| Crystal | Symmetry | Case | Method | Result | expt. |
|---|---|---|---|---|---|
| scandium gallium indium nitride (Sc2GaIn3N6) | Cm | -2% biaxial strain in the (100) plane | DFT-PBE | me* 0.20 m_e | - |
| Ti-W compound Ti2W5 | Fmmm | - | BLYP | calculated energy gap 0.00 eV | - |
| cobalt nickel oxide (CoNiO2) | R-3m | -2.4% biaxial strain in the (0001) plane | DFT-PBE | strain component in the direction normal to (0001) 2.678 % | - |
| Au-Cu-Sn compound AuCu3Sn4 | P2/m | - | DFT-PBEsol | volume per atom 19.4 Å3/atom | - |
| CaCu2O4 | I41/a | - | MACE-MPA-0 (machine-learned potential) | volume per atom 11.5 Å3/atom | - |
| TiHf3C3N | R3m | -1% biaxial strain in the (0001) plane | DFT-PBE | volume per atom 11.6 Å3/atom | - |
| titanium tantalum carbide (Ti3Ta5C4) | P3m1 | - | PET-OMat-S (machine-learned potential) | modulus of rigidity (Hill average) 24.25 GPa; aggregate Young's modulus Y (VRH) 69.92 GPa; C11 269.4 GPa; C12 239.4 GPa; C13 113.3 GPa; C33 336.6 GPa | - |
| Dy-Fe-Al compound Dy3Fe2Al6 | Pmmn | - | DFT-PBE | unit-cell edge length a 5.422 Å; unit-cell edge length b 9.256 Å; cell length c 8.268 Å | - |
| Ru-Co-Ni-Al compound RuCoNi2Al5 | Pmm2 | at 8 GPa | DFT-PBE | DOS near EF (about ±0.2 eV) 0.715 states/eV per atom; spin polarization near the Fermi level -17.32 % | - |
| lanthanum yttrium aluminum oxide (LaYAl2O6) | I-42m | -4.5% uniaxial strain along [001] | DFT-PBEsol | unit-cell edge length a 5.342 Å; cell length c 7.206 Å; D_calc 6.102 g/cm3; mean nearest-neighbour (NN) spacing 1.963 Å; minimum first-shell coordination distance d_min of Al 1.802 Å; longest Al bond length in the first coordination shell 1.923 Å | - |
| gallium aluminum nitride (GaAl2N3) | P3m1 | - | HSE06@PBE | calculated lowest direct band-gap energy E_dir 4.343 eV | GaAl2N3 (alloy, P63mc): band gap 4.87 eV (film, optical transmittance and reflectance) |
| titanium chromium nitride (Ti2CrN3) | C2/m | +3% shear strain between [010] and [001] | DFT-PBEsol | mean nearest-neighbour (NN) spacing 2.043 Å; minimum first-shell coordination distance d_min of Ti 2.037 Å; longest Ti bond length in the first coordination shell 2.121 Å | - |
| cobalt gallium germanide (Co7Ga6Ge2) | Fd-3m | - | DFT-PBE | unit-cell edge length a 11.48 Å | - |
| PbS | - | sheet | DFT-PBEsol | mean nearest-neighbour (NN) spacing 2.658 Å; out-of-plane distance between the outermost atoms 2.810 Å; unit-cell edge length a 4.161 Å; average of the 5 shortest interatomic distances from the S site 2.889 Å | - |
| cadmium zinc oxide (Cd5ZnO6) | P-3m1 | - | DFT (LDA) | volume per atom 11.9 Å3/atom | - |
| Pb2ZrTiO6 | P4/mmm | - | DFT-HSE06 | calculated energy gap 2.85 eV | - |